Calculated properties

r²SCAN run on Ba2CdZnO2S2 (I-4m2) finished: share of O p in the valence edge = 79 %
r²SCAN run on BaLaCoO4 (I4mm) finished: magnetic moment = 0.00 μB per atom
PBE run on LaTiNbO6 (C2) finished: formation energy = -3.10 eV per atom
r²SCAN+rVV10 run on NiCl3 (R-3) finished: formation energy = -0.73 eV per atom
r²SCAN run on Lu2Ni3Si5 (Ibam) finished: computed band gap = 0.00 eV
r²SCAN+U run on BaNd2NiO5 (Immm) finished: volume = 14.9 Å³ per atom; vs measured: volume 14.70 Å³/atom (diffraction)
r²SCAN+rVV10 run on LiPt2NbS6 (P3m1) finished: volume = 18.1 Å³ per atom
r²SCAN run on Cr3O5 (C2/c) finished: magnetic moment = 0.00 μB per atom
r²SCAN run on Mn2VF6 (Pbcn) finished: magnetic moment = 0.00 μB per atom
r²SCAN+U run on cubic MoO3 finished: magnetic moment = 0.00 μB per atom
HSE06 run on Sr2CaMoO6 (R3) finished: computed band gap = 4.19 eV; vs measured: Sr2CaMoO6 (P21/c): optical gap 2.7 eV (at room temperature, from the onset of optical absorption)
r²SCAN+rVV10 run on BaTeF6 (R-3m) finished: volume = 15.7 Å³ per atom; vs measured: BaTeF6 (Fdd2): volume 16.11 Å³/atom (diffraction)
HSE06 run on NbI3Br (P-1) finished: computed band gap = 1.44 eV
r²SCAN run on Hg4S3 (Pm-3n) finished: density = 7.71 g/cm³, energy above competing phases = 96 meV/atom, cohesive energy = 1.64 eV/atom
PBEsol run on CaNiN (P4_2/mmc) finished: formation energy = -0.75 eV per atom
PBE run on Ru2IrO6 (P4_2/mnm) finished: computed band gap = 0.00 eV